First-principles data

Zn2Co2O2TeSe (P3m1, #156), superlattice period 2 + 2 / PBEsol / magnetic moment 0.7 Bohr magnetons per atom
FeBr2, ultrathin sheet / r2SCAN+rVV10 / work function 5.3 eV
B4N2AsP (R3m), 1 + 1 superlattice / PET-OMat-S (machine-learned potential) / elastic stiffness constant C44 150.8 GPa
BiSbSeTe2, ultrathin sheet, bilayer, 180° twist, Te on top of Se / PBE+D3(BJ) (remark: doubtful) / electron affinity χ 5.1 eV
TaC (P-62m, #189) / PET-OMat-S (machine-learned potential) / mean atomic volume 12 Å³/atom [experiment: TaC (Fm-3m): volume 11.04 Å³/atom (diffraction)]
PtIrW2Mo2Nb2 (P1, #1), superlattice period 2 + 2 / LDA / mean atomic volume 16 Å³/atom
MoSeTe (P-6m2, #187) / PBE+D3(BJ) / theoretical bandgap 0.6 eV
Ag2CuAl (P4/mmm) / PET-OMAD-S (machine-learned potential) / B_0 119 GPa
CdF2, sheet, two layers, turned 180°, F over F / PBE+D3(BJ) / interlayer binding energy E_b of the two sheets 0.102 J/m²
TlScS2 (R-3m, #166) / HSEsol / theoretical bandgap 1.2 eV [experiment: TlScS2 (P63/mmc): band gap 1.51 eV (optical)]
PtNiFe2B4 (Pm, #6), superlattice period 1 + 1 / PET-OMat-S (machine-learned potential) / formation enthalpy -0.2 eV/atom
K2SeBr6 (Fm-3m, #225) / MACE-MPA-0 (machine-learned potential) / formation enthalpy -1.1 eV/atom
WTiSeS (P3m1, #156) / PBEsol / formation enthalpy -0.6 eV/atom
Bi2AuAgBa2 (P-6m2, #187), superlattice period 1 + 1 / PBE / Debye temperature from elastic wave velocities 166.4 K
In2AgNaSe4 (I-4, #82), superlattice period 1 + 1 / r²SCAN / mean atomic volume 29 Å³/atom
AuCu2Ag (P3m1, #156) / PET-OMAD-S (machine-learned potential) / formation enthalpy 0.1 eV/atom
MoWB8 (Pmmm), 1 + 1 superlattice / PBE / electronic density of states near the Fermi level (within about 0.4 eV) 0.103 states/eV per atom
ordered InP0.5Sb0.25As0.25 (P-4m2, #115), superlattice period 2 + 2 / PBE / ρ_calc 5.035 g/cc / average nearest-neighbor distance ⟨d_NN⟩ 2.649 Å / a 4.373 Å / c-axis length 24.75 Å / mean interatomic distance between antimony and its 4 nearest neighbouring atoms 2.811 Å / mean interatomic distance between arsenic and its 4 nearest neighbouring atoms 2.675 Å
Pd (Fm-3m) / PBE / mean atomic volume 15 Å³/atom [experiment: volume 14.71 Å³/atom (diffraction)]
ordered Cd0.75Zn0.25Te0.5Se0.5 (Pm, #6) / PBEsol / directionally averaged hole effective mass (harmonic mean) 0.155 m_e / highest Gamma-point phonon wavenumber of the calculated cell 205.5 cm-1
orthorhombic perovskite TiBaO3 / GLLB-SC (remark: doubtful) / directionally averaged hole effective mass (harmonic mean) 1.560 m_e
CdGeN2 (P3m1, #156) / PET-MAD-S 1.6 (machine-learned potential) / mean atomic volume 14 Å³/atom
Cd2Sn2SSe2Te (Pmm2), 4 + 4 superlattice / MACE-MPA-0 (machine-learned potential) / mean atomic volume 26 Å³/atom
Al2GeI2, ultrathin sheet, bilayer, 180° twist, I on top of Al / LDA (VWN) / electronic density of states near the Fermi level (within about 0.2 eV) 0.219 states/eV per atom
Cd2ZnS2Te (Imm2) / PBE (remark: doubtful) / directionally averaged hole effective mass (harmonic mean) 0.197 m_e
ordered Ta0.5Nb0.5As0.5P0.5 (Pm, #6), superlattice period 2 + 2 / SevenNet-0 (machine-learned potential) / mean atomic volume 17 Å³/atom
NaLi2Si (I4/mmm, #139) / PBE / electronic density of states near the Fermi level (within about 0.4 eV) 0.454 states/eV per atom
NiCuPt2Co2 (Pmn2_1, #31), superlattice period 2 + 2 / LDA (VWN) (remark: doubtful: the average over energy may be far from the value at the Fermi level itself, and can even change the other way) / electronic density of states near the Fermi level (within about 0.4 eV) 1.106 states/eV per atom
BiNbLi2O6 (R-3, #148), superlattice period 1 + 1 / SevenNet-0 (machine-learned potential) / B_0 93 GPa
ordered In0.5Ga0.5O, ultrathin sheet / PBE+D3(BJ) / formation enthalpy -1.2 eV/atom
cubic PbCsF3 (Pm-3m, #221) / PBE / mean atomic volume 24 Å³/atom [experiment: volume 21.77 Å³/atom (diffraction)]
HfSiO4 (Cmmm, #65) / RPBE (remark: doubtful: it includes the strain energy of another functional's geometry) / formation enthalpy -2.6 eV/atom [experiment: HfSiO4 (I41/amd): formation enthalpy -2050 kJ/mol (powder, 298 K, drop solution calorimetry)]